Q: What does DFT-PBEsol give for W5Cu in P4/mmm, #123?
A: The ρ(300 K) is 28.8 μΩ cm.

Q: What does DFT-r2SCAN give for AlB2-type ScB2?
A: The ρ(300 K) is 8.7 μΩ cm.
When it is measured, the resistivity is 15 μΩ cm (295 K).

Q: What does DFT-r2SCAN give for W3Mo5 in P4mm?
A: The ρ(300 K) is 6.5 μΩ cm.

Q: What does DFT-r2SCAN give for Sc2Ru4ZnGa in P4/mmm, #123?
A: The ρ(300 K) is 43.4 μΩ cm.

Q: What does DFT-r2SCAN give for Ti2IrNiCu2Al2 in P-4m2, #115?
A: The ρ(300 K) is 58.8 μΩ cm.

Task: estimate the DFT-PBEsol result for LaPtP in P63/mmc (on the lattice of LaPtAs) (remark: doubtful).
Answer: ρ(300 K) 64.7 μΩ cm

Task: estimate the DFT-PBEsol result for ScNi4Ga in Cmmm, #65.
Answer: ρ(300 K) 14.3 μΩ cm

Task: estimate the DFT-r2SCAN result for CaAgZnAl2 in Imm2.
Answer: ρ(300 K) 12.2 μΩ cm

Q: What does DFT-PBEsol give for LiGaTe2 in R-3m, #166?
A: The ρ(300 K) is 141.3 μΩ cm.

Task: estimate the DFT-r2SCAN result for Rh2Ga2Ge in P-3m1, #164.
Answer: ρ(300 K) 33.6 μΩ cm

Task: estimate the DFT-PBEsol result for fcc Pd (+1.6% biaxial strain in the (110) plane).
Answer: ρ(300 K) 8.3 μΩ cm
In experiments on unstrained Pd (Fm-3m), the resistivity is 11 μΩ cm (bulk value).

Q: What does DFT-r2SCAN give for RuRhGaGe in F-43m, #216?
A: The ρ(300 K) is 19.9 μΩ cm.

Task: estimate the DFT-r2SCAN result for TiGe in Cmcm, #63.
Answer: ρ(300 K) 40.3 μΩ cm
In experiments on TiGe (Pnma), the resistivity is 152.2 μΩ cm (298 K).

Task: estimate the DFT-PBEsol result for MgPtPdSn in F-43m, #216.
Answer: ρ(300 K) 17.3 μΩ cm

Q: What does DFT-PBEsol give for Ti5Ge in Cmmm?
A: The ρ(300 K) is 82.4 μΩ cm.

Q: What does DFT-r2SCAN give for HfTaAl2 in Cmmm, #65?
A: The ρ(300 K) is 17.5 μΩ cm.